Calculated properties

GW (G₀W₀@PBE) gives InTlB<sub>2</sub>O<sub>6</sub> (R-3) a calculated minimum direct energy gap of 3.808 eV.

r2SCAN+D3(BJ) predicts that Sc<sub>4</sub>S<sub>2</sub>TeSeCl<sub>4</sub> (Cm) has a calculated minimum direct energy gap of 1.153 eV.

DD-r2SCANH gives BaAl2GeO6 (R-3) a calculated minimum direct energy gap of 7.494 eV.

HSE gives Mo<sub>2</sub>Ag<sub>2</sub>O<sub>7</sub> (P-1) (+1% biaxial strain parallel to (100)) a calculated minimum direct energy gap of 3.488 eV, an E<sub>strained</sub> − E<sub>unstrained</sub> of 0.428 meV atom⁻¹ and a ⟨σ<sub>∥</sub>⟩ (tension positive) of 0.449 GPa. When unstrained Mo2Ag2O7 (P-1) is measured, the smallest direct gap is 2.71 eV (diffuse reflectance).

rSCAN predicts that Cu<sub>3</sub>PS<sub>4</sub> (I-42m) has a calculated minimum direct energy gap of 1.386 eV.

GW (G₀W₀@r2SCAN) predicts that BaSbSe2F (P21/c) has a calculated minimum direct energy gap of 2.490 eV.

r²SCAN predicts that ScTiNO2 (Imma) has a calculated minimum direct energy gap of 0.215 eV.

HSE predicts that Hg2Zn3Se3Te2 (Cm) has a calculated minimum direct energy gap of 0.865 eV.

vdW-DF-C09 predicts that RbAs<sub>4</sub>N<sub>3</sub>O<sub>6</sub> (P6/mmm) has a calculated minimum direct energy gap of 3.232 eV.

DD-RSH-CAM predicts that C<sub>6</sub>H<sub>11</sub>AuCl<sub>2</sub>S<sub>3</sub> (P2<sub>1</sub>2<sub>1</sub>2<sub>1</sub>) (ε = +2% along [001], all other strain components zero) has a calculated minimum direct energy gap of 6.450 eV.

HSE06+D3(BJ) gives Al<sub>4</sub>GaB<sub>3</sub>N<sub>8</sub> (P3m1) a calculated minimum direct energy gap of 2.558 eV.

HSE gives B<sub>4</sub>P<sub>2</sub>BiSb (P3m1) (remark: doubtful) a calculated minimum direct energy gap of 0.609 eV.

PBE0 gives SnMgS<sub>3</sub> (R-3) a calculated minimum direct energy gap of 3.249 eV.

HISS gives C<sub>6</sub>Cl<sub>2</sub>N<sub>2</sub>S<sub>4</sub> (P2<sub>1</sub>/c) (pressure: 8 GPa) a calculated minimum direct energy gap of 1.277 eV.

PBEsol0 predicts that ZrSiS<sub>4</sub> (I4<sub>1</sub>/amd) (pressure: 1 GPa) has a calculated minimum direct energy gap of 3.382 eV.

HSE predicts that CsPo (Pbam) has a calculated minimum direct energy gap of 1.431 eV.